trigonal Sn3CGe2 in P3m1, no. 156, (11-20) surface plane, 8.3-Å-thick slab; PBE+rVV10L; valence band maximum below the vacuum level: 4.33 eV
Zn2SeTe in R3m, (11-20) surface, 4.2 Å film; PBE0@PBE; calculated band-gap energy: 3.94 eV [experiment: bulk ZnSe0.5Te0.5 (alloy, F-43m): band gap 2.12 eV]
t-ZrO2, (100) surface plane, 9.0-Å-thick slab; GGA-PBEsol; mean NN distance: 2.053 angstrom; extent of the slab's atomic coordinates along the surface normal: 7.304 angstrom; shortest interatomic contact: 2.012 angstrom
B1 HfC; GGA-PBE; ΔH_f: -0.99 eV per atom [experiment: formation enthalpy -218.8 kJ/mol (cubic, 298 K)]
orthorhombic YScAlInN4 in Pmm2, no. 25; LDA; calculated band-gap energy: 1.20 eV
monoclinic RbAgHfTe3 in P21/m, no. 11; GGA-PBEsol; atomic volume: 31.2 Å^3/atom [experiment: volume 31.51 Å³/atom (diffraction)]
C40 VSi2, (0001) surface plane, 4.2-Å-thick slab; r²SCAN (remark: doubtful: it includes the strain energy of another functional's geometry); specific surface energy: 2.20 J m⁻²
monoclinic In4Al2N4AsP in Cm, no. 8; SevenNet-0+D3(BJ) (machine-learned potential); K_0: 87 GPa
rhombohedral ordered AgBr0.5I0.5 in R3m, no. 160, (11-20) surface plane, 6.7-Å-thick slab; GGA-PBE (remark: doubtful: it includes the strain energy of another functional's geometry); specific surface energy: 0.03 J m⁻²
WMoSe3Te in P3m1, V substituting for Mo, 1 in 4; rev-vdW-DF2; lattice parameter a: 3.368 angstrom; unit-cell parameter c: 13.18 angstrom; mean distance between the dopant and its 6 nearest neighbours: 2.578 angstrom; ΔV/V (per-atom volumes): -0.599 %
corundum-type Rh2O3, neutral interstitial H, simulation box of 40 atoms; WC (remark: doubtful: the moment doesn't fit the electron count, so bands are partly filled on this k-mesh); total spin moment per cell: 0.662 μB; maximum local spin moment: 0.325 μB
rock-salt LiH, neutral missing H atom, simulation box of 54 atoms; HSE06; calculated largest gap near E_F: 2.155 eV; calculated occupied-unoccupied gap: 1.350 eV; total spin moment per cell: 1 μB; maximum local spin moment: 0.015 μB